According to r²SCAN+U, AgCu3V4O12 in R3 has a max. atomic moment of 0.74 Bohr magnetons, a magnetisation μ$_{0M}$ of 0.00 T, a magnitude of the spin polarisation of the Fermi-level density of states of 100 % and a lowest energy among non-FM spin configurations, referenced to FM of -33.7 meV per magnetic atom.
According to HSE06+D3, As$_{4}$H$_{8}$O$_{16}$Tc in #2 has a max. atomic moment of 1.75 Bohr magnetons, a magnetisation μ$_{0M}$ of 0.00 T and a lowest energy among non-FM spin configurations, referenced to FM of -3 meV per magnetic atom.
At the r²SCAN+U level, cubic quadruple perovskite CdMn$_{7}$O$_{12}$ shows a max. atomic moment of 3.44 Bohr magnetons, a magnetisation μ$_{0M}$ of 1.56 T, a magnitude of the spin polarisation of the Fermi-level density of states of 100 % and a lowest energy among non-FM spin configurations, referenced to FM of 24 meV per magnetic atom.
At the HSE06 level, BaMnO3 in Pnma shows a max. atomic moment of 2.55 Bohr magnetons, a magnetisation μ$_{0M}$ of 0.00 T and a lowest energy among non-FM spin configurations, referenced to FM of -107 meV per magnetic atom. In the lab, BaMnO3 (hexagonal, P63/mmc) shows an ordered moment of 3 μB (for Mn, 1.8 K).
According to r2SCAN, CrCs$_{2}$Te$_{2}$ in #72 (remark: the magnetic order is undecided) has a max. atomic moment of 3.72 Bohr magnetons, a magnetisation μ$_{0M}$ of 0.21 T and a lowest energy among non-FM spin configurations, referenced to FM of 4 meV per magnetic atom.
According to r2SCAN, BNSc$_{3}$ in #166 has a max. atomic moment of 0.19 Bohr magnetons, a magnetisation μ$_{0M}$ of 0.00 T, a magnitude of the spin polarisation of the Fermi-level density of states of 0.00 % and a lowest energy among non-FM spin configurations, referenced to FM of -5 meV per magnetic atom.
According to r²SCAN+U, MnO$_{4}$S in #63 has a max. atomic moment of 4.25 Bohr magnetons, a magnetisation μ$_{0M}$ of 0.00 T and a lowest energy among non-FM spin configurations, referenced to FM of -5 meV per magnetic atom. As measured, MnO4S (Cmcm) has an ordered moment of 4.8 μB (for Mn, 4.2 K, neutron powder diffraction).
According to r²SCAN+U, Al$_{4}$CrMgNa$_{6}$O$_{12}$ in #7 (remark: the magnetic order is undecided) has a max. atomic moment of 1.53 Bohr magnetons, a magnetisation μ$_{0M}$ of 0.08 T and a lowest energy among non-FM spin configurations, referenced to FM of 0.0 meV per magnetic atom.
According to r2SCAN, C$_{18}$Fe$_{12}$Th$_{11}$ in #217 has a max. atomic moment of 1.99 Bohr magnetons, a magnetisation μ$_{0M}$ of 0.00 T, a magnitude of the spin polarisation of the Fermi-level density of states of 0.00 % and a lowest energy among non-FM spin configurations, referenced to FM of -64 meV per magnetic atom.
According to r²SCANh, OV in #194 has a max. atomic moment of 2.09 Bohr magnetons and a magnetisation μ$_{0M}$ of 0.00 T.
According to r²SCAN+U, Cu$_{3}$InO$_{6}$ in #65 has a max. atomic moment of 0.94 Bohr magnetons, a magnetisation μ$_{0M}$ of 0.00 T and a lowest energy among non-FM spin configurations, referenced to FM of -26 meV per magnetic atom.
According to r²SCAN+U, KCr(TeO3)2 in R3 has a max. atomic moment of 2.44 Bohr magnetons, a magnetisation μ$_{0M}$ of 0.00 T and a lowest energy among non-FM spin configurations, referenced to FM of -2 meV per magnetic atom.
According to r²SCAN+U, LuO$_{6}$TaV$_{2}$ in #146 has a max. atomic moment of 2.16 Bohr magnetons, a magnetisation μ$_{0M}$ of 0.00 T and a lowest energy among non-FM spin configurations, referenced to FM of -32 meV per magnetic atom.
According to r²SCAN+U, almandine (Al$_{2}$Fe$_{3}$O$_{12}$Si$_{3}$) (remark: the magnetic order is undecided) has a max. atomic moment of 3.56 Bohr magnetons, a magnetisation μ$_{0M}$ of 0.00 T and a lowest energy among non-FM spin configurations, referenced to FM of -2 meV per magnetic atom.
According to r2SCAN, Ba$_{6}$Gd$_{2}$O$_{18}$W$_{3}$ in #148 (remark: the magnetic order is undecided) has a max. atomic moment of 6.81 Bohr magnetons, a magnetisation μ$_{0M}$ of 0.37 T and a lowest energy among non-FM spin configurations, referenced to FM of 0.0 meV per magnetic atom.
According to r2SCAN, Hf$_{3}$LaO$_{27}$Sr$_{8}$V$_{6}$ in #162 (remark: the magnetic order is undecided) has a max. atomic moment of 0.91 Bohr magnetons, a magnetisation μ$_{0M}$ of 0.00 T, a magnitude of the spin polarisation of the Fermi-level density of states of 0.00 % and a lowest energy among non-FM spin configurations, referenced to FM of -3 meV per magnetic atom.
According to r²SCAN+U, Nb$_{2}$O$_{5}$V$_{2}$ in #12 has a max. atomic moment of 2.22 Bohr magnetons, a magnetisation μ$_{0M}$ of 0.00 T, a magnitude of the spin polarisation of the Fermi-level density of states of 0.00 % and a lowest energy among non-FM spin configurations, referenced to FM of -164 meV per magnetic atom.
At the r2SCAN level, Tm3S2 in R-3m (remark: 4f moments left out) shows a max. atomic moment of 0.12 Bohr magnetons, a magnetisation μ$_{0M}$ of 0.08 T, a magnitude of the spin polarisation of the Fermi-level density of states of 39 % and a lowest energy among non-FM spin configurations, referenced to FM of 9 meV per magnetic atom.
At the r2SCAN level, pyrite-type F$_{2}$Ni shows a max. atomic moment of 1.72 Bohr magnetons, a magnetisation μ$_{0M}$ of 0.00 T and a lowest energy among non-FM spin configurations, referenced to FM of -17 meV per magnetic atom. In the lab, F2Ni (rutile with small orthorhombic distortion below TN, P42/mnm) shows an ordered moment of 1.96 μB (single crystal, for Ni, 10 K, high-energy nonresonant magnetic x-ray diffraction).
At the r²SCAN+U level, O$_{16}$Si$_{3}$W$_{4}$ in #81 (remark: the magnetic order is undecided) shows a max. atomic moment of 0.44 Bohr magnetons, a magnetisation μ$_{0M}$ of 0.09 T and a lowest energy among non-FM spin configurations, referenced to FM of 0.0 meV per magnetic atom.
At the r²SCAN+U level, Sr3Fe2TeO9 in P-3m1 shows a max. atomic moment of 3.83 Bohr magnetons, a magnetisation μ$_{0M}$ of 0.00 T and a lowest energy among non-FM spin configurations, referenced to FM of -263 meV per magnetic atom.
According to r2SCAN, GaHTaTi$_{2}$ in #123 (remark: the magnetic order is undecided) has a max. atomic moment of 0.15 Bohr magnetons, a magnetisation μ$_{0M}$ of 0.11 T, a magnitude of the spin polarisation of the Fermi-level density of states of 23 % and a lowest energy among non-FM spin configurations, referenced to FM of 4 meV per magnetic atom.
According to r2SCAN, B$_{7}$BeDy$_{2}$Mn$_{2}$ in #26 (remark: 4f moments left out) has a max. atomic moment of 2.24 Bohr magnetons, a magnetisation μ$_{0M}$ of 0.00 T, a magnitude of the spin polarisation of the Fermi-level density of states of 0.00 % and a lowest energy among non-FM spin configurations, referenced to FM of -52 meV per magnetic atom.
According to r2SCAN, orthorhombic CaMnO$_{3}$ has a max. atomic moment of 2.41 Bohr magnetons, a magnetisation μ$_{0M}$ of 0.00 T and a lowest energy among non-FM spin configurations, referenced to FM of -42 meV per magnetic atom. When it is measured, the ordered moment is 2.6 μB (perovskite, for Mn, neutron diffraction).
According to r²SCAN+U, NiMn2F6 in R3 has a max. atomic moment of 4.25 Bohr magnetons and a magnetisation μ$_{0M}$ of 0.19 T.
At the r²SCAN+U level, perovskite MnO$_{3}$Sn in #62 shows a max. atomic moment of 4.20 Bohr magnetons, a magnetisation μ$_{0M}$ of 0.00 T and a lowest energy among non-FM spin configurations, referenced to FM of -13 meV per magnetic atom.
At the r²SCAN+U level, Nb$_{3}$O$_{6}$V$_{2}$ in #146 shows a max. atomic moment of 2.10 Bohr magnetons, a magnetisation μ$_{0M}$ of 0.00 T and a lowest energy among non-FM spin configurations, referenced to FM of -168 meV per magnetic atom.
According to r²SCAN+U, CuNdO$_{3}$ in #167 (remark: 4f moments left out) has a max. atomic moment of 0.81 Bohr magnetons, a magnetisation μ$_{0M}$ of 0.00 T and a lowest energy among non-FM spin configurations, referenced to FM of -202 meV per magnetic atom.
According to r2SCAN, Al$_{3}$O$_{12}$V$_{2}$Y$_{3}$ in #230 (remark: the magnetic order is undecided) has a max. atomic moment of 1.54 Bohr magnetons and a magnetisation μ$_{0M}$ of 0.21 T.
At the r2SCAN level, chalcopyrite AgFeSe2 in I-42d shows a max. atomic moment of 3.45 Bohr magnetons, a magnetisation μ$_{0M}$ of 0.00 T and a lowest energy among non-FM spin configurations, referenced to FM of -432 meV per magnetic atom.
At the r2SCAN level, BaO$_{4}$Ru in #14 shows a max. atomic moment of 0.79 Bohr magnetons, a magnetisation μ$_{0M}$ of 0.00 T and a lowest energy among non-FM spin configurations, referenced to FM of -5 meV per magnetic atom.
According to r2SCAN, Gd$_{5}$O$_{12}$Sc$_{3}$ in #14 (remark: the magnetic order is undecided) has a max. atomic moment of 6.85 Bohr magnetons, a magnetisation μ$_{0M}$ of 0.31 T and a lowest energy among non-FM spin configurations, referenced to FM of -2 meV per magnetic atom.